Simulation summary

PBEsol run on Bi2IrLiO6 in R3, rhombohedral, under biaxial strain of -1.2% in the (11-20) plane finished: mean atomic volume = 12.3 Å³ per atom
r2SCAN+SOC run on Pt3In in P63/mmc finished: mean atomic volume = 16.2 Å³ per atom; vs measured: Pt3In (Pm-3m): volume 15.86 Å³/atom (diffraction)
PBEsol run on Sc3CaN in Pm-3m, cubic finished: mean atomic volume = 19.7 Å³ per atom
HISS run on TiZr2C in P-6m2, hexagonal finished: mean atomic volume = 17.1 Å³ per atom